Within GFN1-xTB (tight binding), TiO₂-II (Pbcn) (-1.5% biaxial strain in the (010) plane) is found to have an average volume per atom of 9.0 Å³/atom. In the lab, unstrained TiO2 (P42/mnm) shows a volume of 10.39 Å³/atom (300 K, diffraction).
Within PBE, LuYSi₂O₇ (C2) (-1.5% biaxial strain in the (001) plane) is found to have a longest Si–X distance (X = first-shell neighbor) of 1.647 Å and a relative change in the (001) interplanar spacing of 1.635 %.